Computed values

According to PW91, Ba4Bi3 (space group I-43d) (+0.75% biaxial strain in the (111) plane) (remark: doubtful) has an electronic DOS in a window of about ±0.4 eV centered on the Fermi energy of 0.611 states/eV per atom.

According to PBE+D3(BJ), BiTeCl (space group P63mc) (+3% biaxial strain in the (0001) plane) has a mean atomic volume of 33.0 A^3/atom.

At the PET-OMat-S (machine-learned potential) level, AuGaSeTe (space group P3m1) (remark: doubtful: it includes the strain energy of another functional's geometry) shows a heat of formation of -0.10 eV atom⁻¹.

At the r2SCAN+rVV10 level, Nb2WMoSe8 (space group Pmm2) (remark: doubtful: it includes the strain energy of another functional's geometry) shows a heat of formation of -0.82 eV atom⁻¹.

According to optB88-vdW, GaInS$_2$ (space group P$\bar{3}$m1) has a heat of formation of -0.70 eV atom⁻¹.

According to DFT-PBE, tetragonal lead(II) titanate (space group P4mm) has a mean atomic volume of 14.1 A^3/atom. Experimentally, PbTiO3 (P4mm) has a volume of 12.67 Å³/atom (158 K, diffraction).

At the DFT (LDA) level, InAlB2P4 (space group R3m) shows a calculated band gap of 0.00 eV.

At the DFT (LDA) level, B1 hafnium(III) nitride shows a mean atomic volume of 11.1 A^3/atom. In experiments on it, the volume is 11.53 Å³/atom (diffraction).

At the DFT-PBEsol level, AgNa$_5$Te$_3$ (space group P$\bar{6}$2m) (remark: doubtful) shows an orientationally averaged effective hole mass (harmonic average) of 0.789 m_e.

According to WC, tin antimonide (space group P4/mmm) (remark: without LO-TO splitting) has a highest-frequency Γ mode without LO–TO splitting of 119 1/cm.

At the DFT-PBEsol level, Pb$_2$Se$_2$SnTe (space group Imm2) shows a mean atomic volume of 29.4 A^3/atom.

According to rev-vdW-DF2, tin(II) oxide (space group Pbcm) has a ρ$_{calc}$ of 6.162 g cm⁻³, a ⟨d$_{NN}$⟩ of 2.157 Å, a lattice parameter a of 5.872 Å, a b-axis lattice constant of 5.516 Å, a lattice parameter c of 4.484 Å and an average of the 4 shortest interatomic distances from the Sn site of 2.274 Å. Experimentally, SnO (cubic or tetragonal) has a density of 6.446 g/cm³.

According to DFT-PBE, BaO$_3$Ta (space group Pm$\bar{3}$m) has an electronic DOS in a window of about ±0.2 eV centered on the Fermi energy of 0.235 states/eV per atom, a VRH shear modulus G of 96.75 GPa, a Hill Young's modulus E$_H$ of 245.7 GPa, a single-crystal elastic constant C11 of 336.8 GPa, a single-crystal elastic constant C12 of 98.17 GPa and a single-crystal elastic constant C44 of 84.06 GPa.

At the DFT (r2SCAN) level, ZrC (space group P63/mmc) shows a ρ$_{calc}$ of 6.573 g cm⁻³, a ⟨d$_{NN}$⟩ of 2.354 Å, a lattice parameter a of 3.366 Å, a lattice parameter c of 5.317 Å and a min. NN distance for Zr of 2.354 Å. In the lab, ZrC (NaCl type, Fm-3m) shows a density of 6.63 g/cm³ (theoretical density).

At the GFN1-xTB (tight binding) level, GeN$_8$Si$_4$Ti (space group F$\bar{4}$3m) (remark: without LO-TO splitting) shows a highest-frequency Γ mode without LO–TO splitting of 746 1/cm.

According to PET-OMAD-S (machine-learned potential), Mo$_2$Pd$_3$ (space group Cmcm) has a mean atomic volume of 14.7 A^3/atom.

At the DFT-PBEsol level, CaCeFe2O6 (space group R32) (at 2 GPa) shows an electronic DOS in a window of about ±0.2 eV centered on the Fermi energy of 0.836 states/eV per atom, a spin polarisation near the Fermi level of -67.90 % and a maximum spin magnetic moment on a single atom of 2.471 μ_B.

At the PBE+D3(BJ) level, AlBNP (space group P$\bar{6}$m2) ((0001) biaxial strain, ε = +0.75%) (remark: without LO-TO splitting) shows a highest-frequency Γ mode without LO–TO splitting of 994 1/cm.

According to DFT (LDA), 1T-PtSe2 (space group P-3m1) (remark: without LO-TO splitting) has a highest-frequency Γ mode without LO–TO splitting of 220 1/cm.

According to DFT-PBEsol, CdCuO$_2$ (space group P3m1) (+2.4% axial strain in the [0001] direction) has a lattice parameter a of 3.306 Å, a lattice parameter c of 11.45 Å, a ρ$_{calc}$ of 6.373 g cm⁻³, a ⟨d$_{NN}$⟩ of 2.024 Å, a shortest O–neighbor distance in the first coordination shell of 1.911 Å and a maximum distance from O to its first-shell neighbors of 2.208 Å.

According to DFT-PBEsol, Au$_2$CuSn$_3$ (space group R$\bar{3}$c) has a lattice parameter a of 7.432 Å, a lattice parameter c of 15.98 Å, a ρ$_{calc}$ of 10.60 g cm⁻³, a ⟨d$_{NN}$⟩ of 2.685 Å, a shortest Cu–neighbor distance in the first coordination shell of 2.600 Å and a maximum distance from Cu to its first-shell neighbors of 2.800 Å.

According to DFT (r2SCAN), ceria (ceric oxide) (space group Fm$\bar{3}$m) has an energy relative to anatase of -197.4 meV/atom.

At the DFT (LDA) level, an isolated sheet of PtSe$_6$Zr$_2$ shows an electron affinity (EA) of 4.89 eV.

According to r2SCAN+rVV10, SeTe (space group P3$_2$21) (remark: without LO-TO splitting) has a highest-frequency Γ mode without LO–TO splitting of 181 1/cm.

At the DFT-PBE level, hexagonal dilithium peroxide (space group P6$_3$/mmc) (+0.5% axial strain in the [11$\bar{2}$0] direction) (remark: doubtful) shows an orientationally averaged effective hole mass (harmonic average) of 2.761 m_e.

At the PBE+D3(BJ) level, NbReS$_8$SnW (space group Pmm2) shows a mean atomic volume of 18.8 A^3/atom.

According to DFT-PBE, tetragonal Sr₂CdAlBi₄ (space group I-4m2, #119) ((001) plane strained biaxially by -4.5%) has a lattice parameter a of 4.583 Å, a lattice parameter c of 23.41 Å, a ρ$_{calc}$ of 7.772 g cm⁻³, a ⟨d$_{NN}$⟩ of 3.163 Å, a shortest Bi–neighbor distance in the first coordination shell of 2.981 Å and a maximum distance from Bi to its first-shell neighbors of 3.450 Å.

At the DFT (r2SCAN) level, Cd$_2$Ge$_2$Sr (space group I4/mmm) shows a mean atomic volume of 24.0 A^3/atom. Experiment gives it a volume of 24.18 Å³/atom (diffraction).

At the DFT-PBEsol level, AlGa$_2$N$_5$Sc$_2$ (space group R3m) shows a calculated band gap of 0.67 eV.

According to DFT-PBE, La2Ge (space group P63/mmc) (remark: doubtful: it includes the strain energy of another functional's geometry) has a heat of formation of -0.54 eV atom⁻¹.

At the PBE0@PBE level, RbLaF4 (space group R-3m) (+1.6% biaxial strain in the (0001) plane, other dimensions held) shows a calculated band gap of 9.62 eV.

At the PET-OMat-S (machine-learned potential) level, Co$_4$MnS$_8$Zn (space group F$\bar{4}$3m) shows a bulk modulus B$_0$ of 89 GPa.